PET-OMat-S (machine-learned potential) run on Au1 Sn1 Y1 in P63mc finished: cell volume per atom = 23.9 Å^3/atom [expt.: volume = 22.87 Å³/atom (diffraction)]